* TaRhNiMn [#119]: DFT-r2SCAN (remark: not the ground state) calculated electronic band gap 0.00 eV
* La2PdAl6 [#164]: rSCAN calculated electronic band gap 0.00 eV
* thortveitite-type scandium digermanate, ε_biax = +1.5% in the (100) plane, all other strains zero: DFT-PBEsol calculated electronic band gap 4.07 eV
* AgNiIn2Bi2 [#22]: DFT-r2SCAN calculated electronic band gap 0.00 eV
* CsC2O2 [C2/m], -2.4% uniaxial strain along [010]: DFT-r2SCAN calculated electronic band gap 3.03 eV
* Sc2InAl2N5 [#12], ε_biax = +2% in the (001) plane, all other strains zero: HISS calculated electronic band gap 3.58 eV
* Ga5P2As2Sb [Imm2]: DFT-HSE06 calculated electronic band gap 1.31 eV
* alpha-V2O5 [Pmmn], +1.5% uniaxial strain along [010]: PBEsol+DMFT calculated electronic band gap 2.75 eV [lab value: unstrained V2O5 (orthorhombic alpha-V2O5, Pmmn): optical gap 2.47 eV (powder, UV-Vis absorption)]
* CsBaCl3 [#127]: DFT-HSE06 calculated electronic band gap 6.21 eV
* NaCl2F [#123]: DD-r²SCANH calculated electronic band gap 4.95 eV
* zinc orthosilicate [#121]: DFT (LDA) calculated electronic band gap 3.02 eV [lab value: Zn2SiO4 (willemite, R-3): band gap 5.4 eV]
* SrOBr [#12]: HSE06+D3 calculated electronic band gap 5.05 eV
* Al2InGaAsSb3 [#38]: DFT (LDA) calculated electronic band gap 0.00 eV
* Mg3Zn5S5Te3 [#156]: DFT-HSE06 calculated electronic band gap 1.36 eV
* MoPt4 [#87]: DFT-PBEsol calculated electronic band gap 0.00 eV
* Ag3AsSe4 [#215], biaxially strained by -0.8% in the (111) plane: DFT-r2SCAN calculated electronic band gap 0.00 eV